First-principles data

Calculations on YScGaN3 (Cmmm) with PET-OMat-S (machine-learned potential) (remark: without LO-TO splitting) yield a highest Γ-point phonon frequency of 710 1/cm. With SevenNet-0 (machine-learned potential), we obtain for ordered PdGe<sub>0.5</sub>Si<sub>0.5</sub> (P2<sub>1</sub>/m) a V/N of 15.8 Å³/atom. With DFT-PBE, we obtain for ScCuOTe (Pmm2) a V/N of 18.7 Å³/atom. Calculations on a nanosheet of GeSc<sub>2</sub>Se<sub>4</sub> with DFT (r2SCAN) (remark: doubtful) yield an ionization energy of 5.23 eV. Calculations on Ta<sub>3</sub>Al<sub>5</sub> (P4/mmm) with PET-OMAD-S (machine-learned potential) yield an E<sub>f</sub> of -0.22 eV per atom. With PBE+D3, we obtain for rock-salt quicklime a V/N of 13.8 Å³/atom. As measured, it has a volume of 13.92 Å³/atom (298 K, diffraction). With PBEsol+U, we obtain for a nanosheet of CdNi<sub>2</sub>Cl<sub>6</sub> a maximum site-projected spin moment of 1.695 μ_B. Calculations on bcc Fe (Im-3m) with DFT (r2SCAN) yield an electronic DOS in a window of about ±0.2 eV centered on the Fermi energy of 0.737 states/eV per atom, an average band velocity magnitude at E<sub>F</sub> of 4.499 10⁵ m/s, a near-E<sub>F</sub> spin polarization of -66.70 %, a Voigt–Reuss–Hill shear modulus of 68.50 GPa, a modulus of elasticity (Hill average) of 182.5 GPa and an elastic tensor component C<sub>11</sub> of 230.3 GPa. Measurements on it find a shear modulus of 82 GPa (polycrystal, electrolytic), a Young's modulus of 205 GPa (polycrystal, mean of compiled measurements) and a C11 of 237 GPa (α, single crystal).